DFT results

According to PBE+D4, Cd2Hg2SeSTe2 in Pmm2 (biaxial ε_∥ = -0.75%, (010) plane) has a volume of 31.0 Å³/atom. At the GGA-PBE level, Ta2S5 in Cmmm shows a lowest optical phonon at the zone centre (negative if imaginary) of -98.93 cm⁻¹. According to LAK, K2SnGeCl6 in Pm has a volume of 29.8 Å³/atom. According to GGA-PBEsol, B2 AgZn (remark: doubtful) has a shear modulus (Hill average) of 26.99 GPa, a Young's modulus (Hill average) of 75.16 GPa, an elastic constant C11 of 123.3 GPa and a Poisson's ratio (Hill average) of 0.392. When AgZn (Pm-3m) is measured, the C11 is 101.9 GPa (ultrasonic pulse-echo data of Matsuo 1980). At the PET-OMat-S (machine-learned potential) level, MnP-type PdSi in Pnma (biaxial ε_∥ = +3%, (010) plane) shows an energy relative to the unstrained cell of 8.120 meV/atom and a mean in-plane stress, positive in tension of 2.527 GPa. At the LAK level, Mg3HgSTe3 in Pmm2 (uniaxial [100] strain of +1%, laterally clamped) shows a mean electron effective mass of 0.22 m_e. At the r2SCAN+D3(BJ) level, NbOCl3 in P-421m shows a volume of 22.9 Å³/atom. In experiments on NbOCl3 (P-421m), the volume is 23.43 Å³/atom (diffraction). At the PET-OMat-S (machine-learned potential) level, α′-CoFe (remark: without LO-TO splitting) shows a highest zone-center phonon frequency of 239 cm-1.